First-principles data

According to HSE, Ta3VW4 in Cmmm (remark: doubtful: it includes the strain energy of another functional's geometry) has a formation energy per atom of -0.05 eV atom⁻¹.

According to SOGGA, NbPdS2 in R-3m has a formation energy per atom of -0.81 eV atom⁻¹.

According to GGA-PBEsol, Ti5WCu2 in I4/mmm has a formation energy per atom of -0.05 eV atom⁻¹.

At the AM05 level, K2NaNbSe4 in I-42m shows a formation energy per atom of -1.10 eV atom⁻¹.

At the r²SCAN level, YZn2AlSi in Imm2 shows a formation energy per atom of -0.44 eV atom⁻¹.

According to HSE, WV3Si3Ge in Pm (remark: doubtful: it includes the strain energy of another functional's geometry) has a formation energy per atom of -0.22 eV atom⁻¹.

According to HSE, BaMgC2O6 in R-3 has a formation energy per atom of -2.27 eV atom⁻¹. When BaMgC2O6 (R-3c) is measured, the formation enthalpy is -2351 kJ/mol, or -2.437 eV/atom (298.15 K, temperature dependence of the solubility product).

According to SevenNet-0 (machine-learned potential), ScAlSe2O6F2 in Pm has a formation energy per atom of -2.09 eV atom⁻¹.

According to r2SCAN+SOC, Ca3MgAg2 in P4/mmm has a formation energy per atom of -0.21 eV atom⁻¹.

According to PET-OMAD-S (machine-learned potential), Ti3VC2N2 in P4mm has a formation energy per atom of -1.36 eV atom⁻¹.

At the GGA-PBEsol level, SrCaNI in R-3m shows a formation energy per atom of -1.28 eV atom⁻¹.

At the GGA-PBEsol level, CaTaIr in P4/nmm shows a formation energy per atom of -0.37 eV atom⁻¹.